Within HSE06, ZnGaAlSe2TeS (P1) is found to have a calculated minimum direct band gap of 2.434 eV. Within PBEsol+SOC, CoHf5Os4 (P4/mmm, no. 123) (biaxially strained by +3% in the (001) plane) (remark: doubtful) is found to have a density of states within about 0.2 eV of the Fermi energy of 0.353 states/eV per atom. ferroelectric orthorhombic HfO2 (shear strain of +1.12% between the [010] and [001] directions) was studied in SevenNet-l3i5+D3(BJ) (machine-learned potential), where its strain energy equals 0.360 meV per atom and its shear stress τ equals 0.931 GPa. HfZn8Zr3 (P3m1, no. 156) was studied in MACE-MPA-0 (machine-learned potential), where its cell volume per atom equals 16.7 Å³/atom. C12H12CrO6 (R3, no. 146) (at 1.5 GPa) was studied in RS-DDH, where its calculated VBM–CBM gap equals 5.75 eV. Cu2Ir3Ru (P4mm, no. 99) (with the lattice vectors of Ir3NiCu2) was studied in PBEsol+DMFT, where its calculated VBM–CBM gap equals 0.00 eV. CdMnSe2 (Cm, no. 8) (biaxially strained by -1.6% in the (001) plane) was studied in PET-OMat-S (machine-learned potential), where its strain energy equals 3.521 meV per atom and its average in-plane normal stress (+ tensile, − compressive) equals -1.297 GPa. Ti2Mo5Co (Pmmm) (+1% uniaxial strain along [100]) was studied in PET-OMat-S (machine-learned potential), where its cell volume per atom equals 15.2 Å³/atom. Within r2SCAN, Cd7HgSe7Te (P3m1, no. 156) (remark: doubtful: the gap is so narrow that the bands may be inverted) is found to have a hole effective mass (harmonic mean over directions) of 0.286 m₀. Cd3Hg3SSe5 (Cm) was studied in Stillinger-Weber (force field), where its lowest q = 0 optical phonon frequency ν_opt (minus sign if imaginary) equals 43.97 cm-1. Ba3ScO (Pm-3m) was studied in PBEsol, where its cell volume per atom equals 32.7 Å³/atom. Co2Fe7 (P-3m1, no. 164) (biaxially strained by +1.5% in the (0001) plane) was studied in LDA, where its density of states within about 0.2 eV of the Fermi energy equals 0.828 states/eV per atom, its spin polarization around the Fermi energy equals 14.24 % and its maximum site-projected spin moment equals 2.479 Bohr magnetons. O6Th2Zr (P-3m1, no. 164) was studied in MACE-MPA-0 (machine-learned potential), where its enthalpy of formation equals -3.82 eV per atom. Within rVV10, C28H18N2O2 (P2_1/c, no. 14) (at 3 GPa) is found to have a lowest q = 0 optical phonon frequency ν_opt (minus sign if imaginary) of 20.06 cm-1. Within rev-vdW-DF2, TiSn2S2Te2Se2 (C2/m) (remark: doubtful) is found to have a density of states within about 0.2 eV of the Fermi energy of 0.335 states/eV per atom. Within HISS+SOC, AlTa2V3 (P4/mmm, no. 123) is found to have a calculated VBM–CBM gap of 0.00 eV. CuV2 (P-3m1, no. 164) was studied in HSE06, where its density of states within about 0.2 eV of the Fermi energy equals 0.619 states/eV per atom. CoRhCl6 (R-3) (at 6 GPa) was studied in r2SCAN (remark: doubtful: the run may have ended in a false, metastable or unconverged electronic or spin state), where its cell volume per atom equals 18.3 Å³/atom. Within SCAN+rVV10, AlFeOsTi (F-43m, no. 216) is found to have a net magnetization of 0.23 μB per atom. Within SCAN, InSbTe2 (R3m, no. 160) is found to have a density of states within about 0.2 eV of the Fermi energy of 0.064 states/eV per atom. Within r2SCAN, HNbSSe (R3m, no. 160) is found to have a hole effective mass (harmonic mean over directions) of 0.808 m₀. Within MACE-MPA-0 (machine-learned potential), Hf6NO (P3, no. 143) is found to have an enthalpy of formation of -1.22 eV per atom. Within HSE06, Au5Sn (R32) (+3% shear strain between [0001] and [1-100]) is found to have a density of states within about 0.2 eV of the Fermi energy of 0.222 states/eV per atom. Si4TaTi (P2/c, no. 13) (biaxially strained by +0.75% in the (100) plane) was studied in r2SCAN, where its density of states within about 0.4 eV of the Fermi energy equals 0.277 states/eV per atom, its strain energy equals 1.859 meV per atom and its average in-plane normal stress (+ tensile, − compressive) equals 2.724 GPa. Within r2SCAN, CuO2Sr (Cmcm, no. 63) (uniaxial strain ∥ [001]: -2.4%) is found to have a distance from copper to the furthest atom in its first coordination sphere of 1.922 Å and a ⟨ε⊥⟩ of 0.631 %. Within r2SCAN, Cr3CsK2Te6 (C2/m, no. 12) (magnetic ordering: ferromagnetic) is found to have a maximum site-projected spin moment of 3.395 Bohr magnetons. Within r2SCAN, AlLi2Pd (F-43m, no. 216) is found to have a cell volume per atom of 14.0 Å³/atom. In experiments on AlLi2Pd (F-43m), the volume is 13.72 Å³/atom (diffraction). BaCoBi2 (Cmcm) (spins ferromagnetic) was studied in vdW-DF-cx, where its net magnetization equals 0.16 μB per atom. Within r2SCAN, Sc4AuAg2Cd (R-3m) is found to have a volumetric mass density of 7.236 g/cc, a mean NN distance of 2.904 Å, a length of lattice vector a of 4.856 Å, a length of lattice vector c of 23.77 Å and a mean Cd-site bond distance (CN = 14) of 3.164 Å. Nb8Ti (I4/mmm, no. 139) was studied in PBEsol, where its density of states within about 0.2 eV of the Fermi energy equals 1.546 states/eV per atom. Within rVV10, Hf2S5TaTe (P3m1, no. 156) is found to have a density of states within about 0.2 eV of the Fermi energy of 0.386 states/eV per atom, a VRH shear modulus G of 22.86 GPa, an E_Hill of 57.22 GPa, a C11 of 112.3 GPa, a C12 of 26.52 GPa and a C13 of 14.16 GPa. Within MACE-MPA-0 (machine-learned potential), Al4Ga2HgLa (P4/mmm, no. 123) (remark: doubtful: it relaxed to a cell whose proportions differ from the given one's by over 8%) is found to have an enthalpy of formation of -0.26 eV per atom.